crystal  space group  case  theory  result  expt.
cubic LiRuGa2 intermetallic  Fm-3m, cubic  -  DFT (PBE)  unit cell dimension a 6.068 Å; density 7.358 g/cm³; mean distance to the closest neighbouring atom 2.627 Å  a = 6.077 Å (diffraction)
PbZrO3  Pm-3m  at 5 GPa  PET-MAD-S 1.6 (machine-learned potential)  bulk modulus 191 GPa  PbZrO3 (orthorhombic (I), Pbam) at ambient pressure: bulk modulus 154 GPa (K0' fixed at 4, Birch-Murnaghan fit, X-ray diffraction)
BaNi2As2  C2/m  +1.6% biaxial strain in the (001) plane  DFT (PBEsol)  average volume per atom 19.7 Å^3/atom  -
monoclinic WGeSiO6  P2, monoclinic  +1.6% isotropic strain within the (010) plane  rev-vdW-DF2  maximum first-shell bond length around silicon 1.681 Å; strain along the (010) plane normal -2.039 %  -